First-principles data

Within PET-OMat-S (machine-learned potential), HfV2H4 (space group I41/a) is found to have a volume of 8.2 Å³/atom.
luzonite-type In0.25Ga0.75As was studied in PBEsol (remark: doubtful: the gap is so narrow that the bands may be inverted), where its electron effective mass equals 0.02 m_e.
InGa3P3As (space group #1) was studied in HSE06@PBE, where its theoretical band gap equals 1.74 eV.
Within PBEsol, HfPb2Si3N8 (space group #6) (remark: doubtful: it includes the strain energy of another functional's geometry) is found to have a formation enthalpy of -0.52 eV/atom.
Within r²SCAN+SOC, the (010) face of Si6C3SnGe2 (space group #8) (16.2 Å slab) is found to have an electron work function of 4.88 eV.
Within PBEsol, TiIrSi2 (space group #26) is found to have a volume of 14.0 Å³/atom.
Within PBE, ordered Mg0.2Zn0.8Te (space group #160) is found to have an electron effective mass of 0.09 m_e.
Within r2SCAN, the (11-20) face of NbVCO (space group #160) (6.1 Å slab) is found to have a theoretical band gap of 0.00 eV.
Within PBE, N_i^{0} in epsilon-hafnium(II) hydride (space group #139) (24-atom supercell) is found to have a density of states within about 0.4 eV of the Fermi energy of 0.260 states/eV per atom.
Within PBE, ditantalum pentoxide (Ta2O5) (space group #59) is found to have a theoretical band gap of 2.30 eV. When Ta2O5 (phase not stated) is measured, the band gap is 4.0 eV.
Within PBEsol, Ti2CSi (space group Pmc21) is found to have a softest optical mode frequency at q = 0 (negative if unstable) of 208.1 cm-1.
A freestanding sheet of PdNb2O3S3 (space group #8) (layer count 1) was studied in PBE+D3(BJ), where its avg. NN distance r_NN equals 2.167 Å, its distance between the outermost atomic planes equals 3.154 Å, its unit cell dimension a equals 3.054 Å and its b equals 16.84 Å.
The (11-20) surface of Ga2NP (space group R3m) (7.1 Å film) was studied in PBE+D3(BJ), where its theoretical direct gap E_g,dir equals 1.052 eV.
W2MoSi5Ge (space group #1) was studied in PBE, where its D_calc equals 8.983 g/cm³, its avg. NN distance r_NN equals 2.572 Å, its unit cell dimension a equals 4.650 Å, its b equals 4.654 Å, its unit-cell parameter c equals 6.666 Å and its mean bond length at the Si site for 10-fold coordination equals 2.648 Å.
MoCrAl (space group #107) was studied in PBE (remark: doubtful), where its unit cell dimension a equals 3.098 Å, its unit-cell parameter c equals 8.861 Å, its D_calc equals 6.830 g/cm³, its avg. NN distance r_NN equals 2.570 Å and its minimum interatomic distance equals 2.516 Å.
Within r2SCAN, Bi substituting for Nb in BaNbS3 (space group P63/mmc) (1 in 6) is found to have a substitution energy E_sub of 3.09 eV.
Within HSE06, a freestanding sheet of orthorhombic germanium(II) sulfide (space group #62) (3-layer-thick film) is found to have an ionization potential of 5.43 eV. When GeS (orthorhombic (GeS-type, Pnma)) is measured, the ionisation energy is 5.7 eV (photoemission).
Within SCAN, Hf substituting for Mg in C15 MgZn2 (space group Fd-3m) (1 in 8) is found to have a density of states within about 0.4 eV of the Fermi energy of 0.294 states/eV per atom.
The (010) face of platinum digermanide (PtGe2) (space group #58) (9.4 Å slab) was studied in PBE, where its specific surface energy equals 1.06 J/m^2.
Al5P2As3 (space group I-4m2) was studied in PET-OMat-S (machine-learned potential), where its bulk elastic modulus equals 73 GPa.
Within PBEsol, the (110) surface of VNiSi (space group F-43m) (3.8 Å film) (remark: doubtful) is found to have a density of states within about 0.2 eV of the Fermi energy of 0.419 states/eV per atom and a spin polarization near E_F of 45.58 %.
Mg_In (next to 1 As and 3 P) in In6P5As (space group #21) (1/12 substitution) was studied in PBE, where its substitution energy E_sub equals 0.12 eV.
The (11-20) face of ordered ZnSe0.4Te0.6 (space group #160) (4.3 Å slab) was studied in WC, where its theoretical band gap equals 2.73 eV.
Within PBE, a freestanding sheet of ZrSnN2Cl2 (space group #12) (layer count 1) is found to have an electron affinity χ of 5.65 eV.
Au_Ir in IrCo3Si4 (space group #146) (1/4 substitution) was studied in AM05 (remark: doubtful: it includes the strain energy of another functional's geometry), where its substitution energy E_sub equals 2.61 eV.
Within HSE06@PBE, a (110) film of InSb (about 9 Å thick) is found to have a theoretical band gap of 1.16 eV.
Within MACE-MPA-0 (machine-learned potential), ordered W0.5Mo0.5Si2 (space group #65) is found to have a bulk elastic modulus of 277 GPa.
The (010) face of InGa2AlP4 (space group #8) (4.0 Å slab) was studied in MACE-MPA-0 (machine-learned potential), where its specific surface energy equals 0.60 J/m^2.
Within PW91+SOC, a slab model of the (10-10) surface of zinc metal (Zn) (≈11 Å thick, Zn → Pb substitution at the outermost Zn sites) is found to have a density of states within about 0.2 eV of the Fermi energy of 0.312 states/eV per atom.
Within PBEsol, the (110) surface of Fe2PtPd (space group Pmmm) (4.3 Å film) is found to have an avg. NN distance r_NN of 2.505 Å, a height difference between the highest and lowest nuclei in the film of 2.284 Å and a minimum interatomic distance of 2.459 Å.
Within LDA, Sb2MnFeO6 (space group #146) (remark: not the ground state; doubtful: it includes the strain energy of another functional's geometry) is found to have a formation enthalpy of -1.47 eV/atom.
Within vdW-DF-cx, Ca_Y in YSc2InN4 (space group #119) (1/4 substitution) (remark: doubtful) is found to have a theoretical widest band gap in the vicinity of the Fermi level of 0.785 eV.